{"compound": "germanium (Ge)", "space_group": "C2/m", "lab value": "Ge (fcc, Fd-3m): thermal conductivity 63 W/(m K) (293 K)", "method": "DFT-PBEsol", "lowest zone-center optical phonon frequency (negative if imaginary) [cm-1]": 45.81, "directionally averaged lattice thermal conductivity κL at room temperature [W/m·K]": 18.25, "κl,avg (300 K, no isotope scattering) [W/m·K]": 19.49}
{"compound": "Mg1 Nb1 Ni2", "space_group": "P4/mmm", "method": "DFT (LDA)", "lowest zone-center optical phonon frequency (negative if imaginary) [cm-1]": 160.9}
{"compound": "Mg4 Ni1 Rh1", "space_group": "Cmmm", "system": "-3% biaxial strain in the (010) plane, other dimensions held", "method": "DFT-PBEsol", "lowest zone-center optical phonon frequency (negative if imaginary) [cm-1]": 139.8}
{"compound": "lead metatantalate (PbTa2O6)", "space_group": "P4/mmm", "system": "+1.5% uniaxial strain along [001]", "method": "DFT-PBEsol", "lowest zone-center optical phonon frequency (negative if imaginary) [cm-1]": -43.32, "⟨ε∞⟩": 6.096, "static refractive index n(0) averaged over directions": 2.469, "optical birefringence (extraordinary minus ordinary)": -0.086}
{"compound": "Al1 B1 Ga2 P4", "space_group": "Amm2", "method": "DFT-PBEsol", "lowest zone-center optical phonon frequency (negative if imaginary) [cm-1]": 81.99}
{"compound": "Ge1 Ni5", "space_group": "Cmmm", "system": "on the lattice of Ni5Si", "method": "MACE-MPA-0 (machine-learned potential)", "lowest zone-center optical phonon frequency (negative if imaginary) [cm-1]": 158.0}
{"compound": "Mo1 W4", "space_group": "Fmmm", "system": "+2.4% uniaxial strain along [010]", "method": "DFT-r2SCAN", "lowest zone-center optical phonon frequency (negative if imaginary) [cm-1]": 83.27}
{"compound": "LiH", "space_group": "R3m", "lab value": "LiH (Fm-3m): refractive index 1.9 (prism indices at 436-589 nm extrapolated to infinite wavelength); LiH (NaCl type, Fm-3m): electronic permittivity 3.6 (infrared reflectivity oscillator fit)", "method": "DFT-PBEsol", "lowest zone-center optical phonon frequency (negative if imaginary) [cm-1]": 214.8, "⟨ε∞⟩": 4.365, "static refractive index n(0) averaged over directions": 2.089, "optical birefringence (extraordinary minus ordinary)": 0.031}
{"compound": "Ga5PAs4", "space_group": "I-4m2", "system": "+1.6% biaxial strain in the (001) plane", "method": "DFT-r2SCAN", "lowest zone-center optical phonon frequency (negative if imaginary) [cm-1]": 65.63}
{"compound": "Ba3 Bi2 Fe1 O9", "space_group": "P-3m1", "system": "+2.25% shear strain between [11-20] and [1-100]", "method": "DFT-PBEsol", "lowest zone-center optical phonon frequency (negative if imaginary) [cm-1]": 36.46}
{"compound": "lanthanum diselenide (LaSe2)", "space_group": "P2_1/c", "method": "DFT-r2SCAN", "lowest zone-center optical phonon frequency (negative if imaginary) [cm-1]": 51.74, "directionally averaged lattice thermal conductivity κL at room temperature [W/m·K]": 2.240, "κl,avg (300 K, no isotope scattering) [W/m·K]": 2.271}
{"compound": "In1 Ir3 V2", "space_group": "P4/mmm", "method": "DFT-PBEsol", "lowest zone-center optical phonon frequency (negative if imaginary) [cm-1]": 63.15}
{"compound": "Cl6 Cs2 K1 Rh1", "space_group": "Fm-3m", "method": "DFT-r2SCAN", "lowest zone-center optical phonon frequency (negative if imaginary) [cm-1]": 32.64}
{"compound": "bct Si", "space_group": "I4/mmm", "system": "at 6 GPa", "method": "DFT-r2SCAN", "lowest zone-center optical phonon frequency (negative if imaginary) [cm-1]": 139.5}
{"compound": "Hf1 O4 Sn1", "space_group": "P-42_1m", "method": "DFT-r2SCAN", "lowest zone-center optical phonon frequency (negative if imaginary) [cm-1]": 101.6, "lattice thermal conductivity perpendicular to the c axis at room temperature [W/m·K]": 19.71}
{"compound": "aluminum chloride (AlCl3)", "space_group": "R-3", "system": "at 3 GPa", "method": "vdW-DF2", "lowest zone-center optical phonon frequency (negative if imaginary) [cm-1]": 124.6}
{"compound": "S5 Te1 Zn6", "space_group": "Cm", "system": "+1% uniaxial strain along [010]", "method": "DFT-HSE06", "lowest zone-center optical phonon frequency (negative if imaginary) [cm-1]": 50.33}
{"compound": "FeRh3Al2", "space_group": "P4/mmm", "system": "+3% uniaxial strain along [100]", "method": "DFT-r2SCAN", "lowest zone-center optical phonon frequency (negative if imaginary) [cm-1]": 115.1}
{"compound": "Co1 Ge1 Mn1 Zr1", "space_group": "F-43m", "system": "+1.5% biaxial strain in the (001) plane", "method": "SevenNet-0 (machine-learned potential)", "lowest zone-center optical phonon frequency (negative if imaginary) [cm-1]": 80.95}
{"compound": "Cl1 I1 Sr1", "space_group": "P4/nmm", "method": "DFT-PBEsol", "lowest zone-center optical phonon frequency (negative if imaginary) [cm-1]": 57.97, "⟨ε∞⟩": 4.116, "static refractive index n(0) averaged over directions": 2.029, "optical birefringence (extraordinary minus ordinary)": -0.011}
{"compound": "Ba1 La3 Pd1", "space_group": "Pm-3m", "method": "PET-OMAD-S (machine-learned potential)", "lowest zone-center optical phonon frequency (negative if imaginary) [cm-1]": -32.34}
{"compound": "Ac1 Ga1 O4 Sr1", "space_group": "I4mm", "method": "DFT-r2SCAN", "lowest zone-center optical phonon frequency (negative if imaginary) [cm-1]": 97.32, "⟨ε∞⟩": 4.084, "static refractive index n(0) averaged over directions": 2.021, "optical birefringence (extraordinary minus ordinary)": 0.010}
{"compound": "Si3 Sn1", "space_group": "Imm2", "system": "+0.8% uniaxial strain along [001]", "method": "CHGNet 0.3.0 (machine-learned potential)", "lowest zone-center optical phonon frequency (negative if imaginary) [cm-1]": 38.95}
{"compound": "calcium nitride (Ca3N2)", "space_group": "P-3m1", "system": "+2.4% biaxial strain in the (10-10) plane, other dimensions held", "method": "DFT-PBEsol", "lowest zone-center optical phonon frequency (negative if imaginary) [cm-1]": 102.4}